With PBE+D3(BJ), we obtain for VSe2 (space group P-3m1, no. 164) (remark: not the ground state) a volume of 18.8 Å^3/atom.
Experiment gives PtSe2 (P-3m1) a volume of 20.18 Å³/atom (diffraction). Calculations on 1T-PtSe2 with PBE+D3(BJ) yield a volume of 19.7 Å^3/atom.
When Zr (P63/mmc) is measured, the volume is 23.28 Å³/atom (diffraction). With DFT (PBE), we obtain for alpha-Zr a volume of 23.4 Å^3/atom.
Experimentally, GeBi2Te4 (R-3m) has a volume of 29.61 Å³/atom (diffraction). With DFT-LDA, we obtain for GeBi2Te4 (space group R-3m, no. 166) a volume of 31.0 Å^3/atom.
Calculations on ordered Hf0.5Ti0.5Si (space group Pmc21, no. 26) with PET-OMAD-S (machine-learned potential) yield a volume of 15.7 Å^3/atom.
Experiment gives LiAsO3 (R-3) a volume of 9.48 Å³/atom (diffraction). Calculations on ilmenite-type LiAsO3 (space group R-3) with DFT-LDA yield a volume of 9.4 Å^3/atom.
Calculations on ordered K2Zn0.5Cd1.5O3 (space group P1, no. 1) with DFT (PBEsol) yield a volume of 17.3 Å^3/atom.
In experiments on NbC (Fm-3m), the volume is 11.16 Å³/atom (diffraction). Calculations on rock-salt NbC (space group Fm-3m) with MEAM (force field) yield a volume of 11.9 Å^3/atom.
Experimentally, MgH2 (P42/mnm) has a volume of 10.27 Å³/atom (diffraction). With PET-MAD-S 1.6+D3(BJ) (machine-learned potential), we obtain for α-MgH2 (space group P42/mnm, no. 136) a volume of 9.8 Å^3/atom.
Calculations on ordered Sn0.25Si0.25Ge0.5 (space group P3m1, no. 156) with DFT-LDA yield a volume of 24.3 Å^3/atom.
With DFT (PBEsol), we obtain for Ta2N (space group P-31m) a volume of 13.1 Å^3/atom.
With DFT (PBEsol), we obtain for YRh2Si2 (space group I4/mmm, no. 139) a volume of 16.0 Å^3/atom.
Calculations on MgZnCd4O6 (space group C2, no. 5) with DFT (PBEsol) yield a volume of 14.7 Å^3/atom.
With SevenNet-0 (machine-learned potential), we obtain for AgInSeS (space group I212121) a volume of 27.1 Å^3/atom.
Calculations on AgCu2Sn (space group P21/m) with DFT (PBE) yield a volume of 16.3 Å^3/atom.
With DFT (PBE), we obtain for Si2CGe (space group P3m1, no. 156) a volume of 15.5 Å^3/atom.
With DFT (PBEsol), we obtain for Hf4ZrTiN6 (space group C2/m) a volume of 11.1 Å^3/atom.
In the lab, Li3LaBi2 (P-3m1) shows a volume of 24.06 Å³/atom (200 K, diffraction). Calculations on Li3LaBi2 (space group P-3m1, no. 164) with PET-OMat-S (machine-learned potential) yield a volume of 24.7 Å^3/atom.
With DFT (PBE), we obtain for ordered Mg0.5Cd0.5Te (space group R3m, no. 160) a volume of 35.3 Å^3/atom.
With DFT (r2SCAN), we obtain for ordered Al0.125In0.875P0.375As0.25Sb0.375 (space group Pm, no. 6) a volume of 29.1 Å^3/atom.
With DFT (PBE), we obtain for Ba2TiNbO6 (space group P4/mmm) a volume of 13.6 Å^3/atom.
Calculations on ScGa3O6 (space group R3, no. 146) with DFT (PBE) yield a volume of 10.6 Å^3/atom.
Calculations on SrCu2S2 (space group I4/mmm, no. 139) with DFT (PBEsol) yield a volume of 17.1 Å^3/atom.
When SiC (F-43m) is measured, the volume is 10.35 Å³/atom (diffraction). Calculations on 3C-SiC with DFT-LDA yield a volume of 10.1 Å^3/atom.